Calculated properties

At the B1WC level, lead chloride (P21/m) shows a calculated electronic band gap of 4.35 eV. Measurements on PbCl2 (orthorhombic, Pnma) find a band gap of 4.86 eV (5 K, from n=1 and n=2 excitons, assumed hydrogenic, exciton series).

According to PET-OMAD-S (machine-learned potential), MoHf3N4 (I4/mmm) has a mean atomic volume of 11.0 Å3/atom.

According to r2SCAN, Mg2NaRbSb2 (P4mm) (remark: doubtful) has a directionally averaged hole effective mass (harmonic mean) of 0.533 mₑ.

At the LDA level, Li2AlGaI8 (C2) (remark: doubtful: it includes the strain energy of another functional's geometry) shows a formation enthalpy of -1.10 eV/atom.

According to LDA, In2HgSrGe (I4mm) (biaxially strained by -1.6% in the (110) plane) has a density of states within about 0.2 eV of the Fermi energy of 0.304 states/eV per atom.

At the HSE06 level, PtTi2 (I4/mmm) shows a θ_D from the mean sound velocity of 367.9 K.

At the PBEsol level, barium zirconate (I4/mcm) (biaxially strained by -3% in the (001) plane) shows a ΔE vs. the undeformed cell of 25.65 meV/atom and a mean in-plane stress (negative in compression) of -9.653 GPa.

At the HSE06+D3 level, PbGa2Br6 (R3) shows a calculated lowest direct band-gap energy E_dir of 3.426 eV.

At the LAK level, Sr4Ir4AlSnSi2 (I4mm) shows a formation enthalpy of -0.68 eV/atom.

At the PBEsol level, Pt3Ti2ZrSi3 (P3m1) (biaxially strained by +2% in the (0001) plane) shows a static relative permittivity of 23.0.

At the r2SCAN level, BaZrF6 (Cmme) (-1.5% biaxial strain in the (001) plane) shows a calculated lowest direct band-gap energy E_dir of 7.228 eV.

At the HSE06 level, beta-lead dioxide shows a mean atomic volume of 13.8 Å3/atom. In the lab, it shows a volume of 13.88 Å³/atom (diffraction).

At the MACE-MPA-0 (machine-learned potential) level, AuZr3N (Pm-3m) (remark: without LO-TO splitting) shows a top zone-centre optical mode of 346 1/cm.

According to SOGGA, Li6PO5I (F-43m) (remark: doubtful) has a directionally averaged hole effective mass (harmonic mean) of 3.061 mₑ.

According to r2SCAN, HgInPTe (R3m) (+3% biaxial strain in the (10-10) plane, other dimensions held) (remark: without LO-TO splitting) has a top zone-centre optical mode of 271 1/cm.

At the r2SCAN+rVV10 level, Ba2ZrS2Se2 (I4/mmm) shows a calculated lowest direct band-gap energy E_dir of 0.774 eV.

At the LDA level, germanium monosulfide (P3m1) shows a mean atomic volume of 20.8 Å3/atom. In experiments on GeS (Pnma), the volume is 20.48 Å³/atom (diffraction).

According to r2SCAN, B4PAsSb2 (Pmm2) has a directionally averaged hole effective mass (harmonic mean) of 0.223 mₑ.

According to Stillinger-Weber (force field), Zn6S3Se2Te (P-4m2) has a bulk modulus of 89 GPa.

At the HISS level, Sc2Y2Se3S (Pm) shows a mean atomic volume of 21.3 Å3/atom.

At the r2SCAN level, Cs5HBrF3 (Cm) shows a highest zone-center phonon frequency of the computed cell of 611.8 1/cm and a Cs5HF4–Cs5HBr4 mixing energy (C2/m endmembers as reference) of 33.52 meV/atom.

According to HSE06, SrGeBr6 (Fm-3m) has a mean atomic volume of 42.0 Å3/atom.

According to r2SCAN, In2CuCo (Imm2) has a magnetic moment per atom of 0.32 μ_B/atom.

At the r2SCAN+D3(BJ) level, TiMoS4 (R3m) (on the lattice of ZrMoS4) shows a mean NN distance of 2.449 Å and a mean distance d_avg of the 6 nearest atoms from the Ti site of 2.447 Å.

At the PET-MAD-S 1.6+D3(BJ) (machine-learned potential) level, ordered AlP0.25As0.75 (P-4m2) (biaxially strained by +3% in the (001) plane) shows a mean atomic volume of 22.6 Å3/atom.

At the PBEsol level, Zn2Mg2S3Te (R3m) shows a mean atomic volume of 23.0 Å3/atom.

At the HSE06 level, Pd5Ta (Cmmm) (+2.4% equibiaxial strain in (010), other strain components zero) (remark: without LO-TO splitting) shows a top zone-centre optical mode of 198 1/cm.

At the HSE06 level, rubidium hydrosulfide (Cmcm) (biaxially strained by -1% in the (001) plane) shows a calculated lowest direct band-gap energy E_dir of 4.194 eV.

According to PBEsol, Al2Ga3In2Sb7 (R3m) has a mean atomic volume of 30.4 Å3/atom.

At the PBEsol level, AlAuTa2 (I4/mmm) shows a formation enthalpy of -0.25 eV/atom.

At the MS-B86bl level, ZnMn3C (Pm-3m) (biaxially strained by +1.2% in the (110) plane) shows a mean atomic volume of 12.5 Å3/atom.

At the r2SCAN level, Sn3ScLu2O6 (C2/m) shows a density of states within about 0.4 eV of the Fermi energy of 0.121 states/eV per atom.